First-principles data

| Compound | Space group | Functional | Volume [Å³ per atom] | observed |
|---|---|---|---|---|
| B$_{4}$N$_{2}$PAs | P3m1 | DFT-PBE | 9 | - |
| beta-gallium(II) selenide | P6$_{3}$/mmc | DFT (LDA) | 24 | volume 24.24 Å³/atom (diffraction) |
| Al$_{2}$InGaN$_{4}$ | Cm | DFT-PBE | 12 | - |
| TiNiSi-type MnCoSi | - | PET-OMat-S (machine-learned potential) | 12 | volume 12.27 Å³/atom (diffraction) |
| MgZnSe$_{2}$ | P-4m2 | DFT-PBEsol | 24 | - |
| PdAu | R-3m | EAM (force field) | 16 | - |
| MnFeGe$_{2}$ | P2$_{1}$ | DFT-PBEsol | 13 | - |
| In$_{6}$P$_{4}$SbAs | Pm | GFN1-xTB (tight binding) | 28 | - |